Simulation summary

Q: What does PBEsol give for B2NP (R3m)?
A: The volume is 8.7 Å³ per atom.

Task: estimate the PBE+D3 result for wurtzite AlP.
Answer: volume 20.9 Å³ per atom

Task: estimate the PBE result for Hf5CN4 (I4/m, No. 87).
Answer: volume 11.9 Å³ per atom

Q: What does PET-MAD-S 1.6 (machine-learned potential) give for In2AlPSb2 (P3m1, No. 156)?
A: The volume is 29.8 Å³ per atom.

Task: estimate the r²SCAN result for In5PAs4 (I-4m2, No. 119).
Answer: volume 27.9 Å³ per atom

Q: What does PBE give for GeSn5N8 (Pm)?
A: The volume is 16.2 Å³ per atom.

Task: estimate the revPBE result for K2PdCl4 (P4/mmm).
Answer: volume 32.9 Å³ per atom
Measurements on K2PdCl4 (P4/mmm) find a volume of 28.77 Å³/atom (diffraction).

Q: What does PET-OMAD-S (machine-learned potential) give for W3MoSi8 (Cmmm, No. 65)?
A: The volume is 13.4 Å³ per atom.

Q: What does PBEsol give for eta-AuSn4 (Ccce, No. 68)?
A: The volume is 24.8 Å³ per atom.
In the lab, AuSn4 (Aea2) shows a volume of 24.84 Å³/atom (diffraction).

Task: estimate the PET-OMat-S (machine-learned potential) result for GeSiN2 (I-42d).
Answer: volume 12.3 Å³ per atom

Task: estimate the PBE+D3(BJ) result for Hf2Zr3S10 (C2/m, No. 12).
Answer: volume 21.8 Å³ per atom

Task: estimate the PET-OMAD-S (machine-learned potential) result for AlB2P2As (P3m1).
Answer: volume 15.0 Å³ per atom